crystal	space group	case	expt.	method	result
C10H6Cl2CuI4N2	No. 2	-	-	rVV10	formation energy from the elements -0.11 eV atom⁻¹
CGeSi	No. 109	-	-	DFT (PBEsol)	formation energy from the elements 0.40 eV atom⁻¹
FeTa4V	No. 12	-	-	hybrid DFT (HSE06)	N(E) within ~0.2 eV of E_F 0.617 states/eV per atom; spin polarization around the Fermi energy -45.50 %; largest local spin magnetic moment μ_spin 2.499 Bohr magnetons
Ca2FeMoO6	No. 225	-	Ca2FeMoO6 (P21/c): volume = 11.52 Å³/atom (diffraction)	MACE-MPA-0 (machine-learned potential)	cell volume per atom 12.5 Å3/atom
KO8S2V	No. 12	-	-	hybrid DFT (HSE06)	largest local spin magnetic moment μ_spin 1.866 Bohr magnetons
HfO4Sr2	No. 139	at 15 GPa	-	DFT (r2SCAN)	theoretical E_g 4.39 eV
rock-salt CaO	No. 225	-	refractive index = 1.84 (lime, cubic, at 589 nm)	rev-vdW-DF2	onset of the high-absorption region (α ≥ 10/μm) 4.199 eV; reflectance at 589 nm 11.61 %; RI at 589 nm 2.034; k (589 nm) 0.000; RI at 193 nm 2.177; k (193 nm) 0.755
Co4Ga3Sn	P4/mmm	+0.75% uniaxial strain along [100]	-	DFT (PBEsol)	N(E) within ~0.2 eV of E_F 0.683 states/eV per atom; E_strained − E_unstrained 0.421 meV atom⁻¹; σ_uniaxial (tensile > 0) 1.141 GPa
GaNiPtSc	No. 186	-	-	DFT-LDA	N(E) within ~0.2 eV of E_F 0.656 states/eV per atom
D1a Ni4W	-	-	Ni4W (alloy, Fm-3m): Young's modulus = 253 GPa (film, nanoindentation)	PET-OMat-S (machine-learned potential)	arithmetic mean of the Voigt and Reuss shear moduli 90.00 GPa; aggregate Young's modulus Y (VRH) 237.9 GPa; second-order elastic constant C11 313.4 GPa; second-order elastic constant C12 156.9 GPa; second-order elastic constant C13 189.8 GPa; second-order elastic constant C33 300.5 GPa
FeIn5Y	No. 123	-	-	hybrid DFT (HSE06)	N(E) within ~0.4 eV of E_F 0.319 states/eV per atom; largest local spin magnetic moment μ_spin 2.982 Bohr magnetons
Ba2CaMgCd2Sb2As2	Cm	-	-	PET-MAD-S 1.6 (machine-learned potential)	minimum optical phonon frequency ω_min at the Γ point (imaginary modes negative) 54.41 cm⁻¹
CdPb4Se2Te3	No. 160	-	-	DFT (PBEsol)	theoretical E_g 0.29 eV
Ni2Si3SnSr2	No. 8	+0.75% uniaxial strain along [100]	-	SG4	N(E) within ~0.4 eV of E_F 0.463 states/eV per atom
BeCd3STe3	No. 160	-	-	DFT (r2SCAN)	crystal density 5.426 g/cm³; avg. NN distance r_NN 2.455 angstrom; unit-cell edge length a 8.756 angstrom; c-axis length 10.52 angstrom; average distance from the Cd site to its 4 nearest neighbors 2.765 angstrom
Cs3O4Sb	No. 44	-	-	PBEsol+D3	theoretical minimum direct band gap 2.774 eV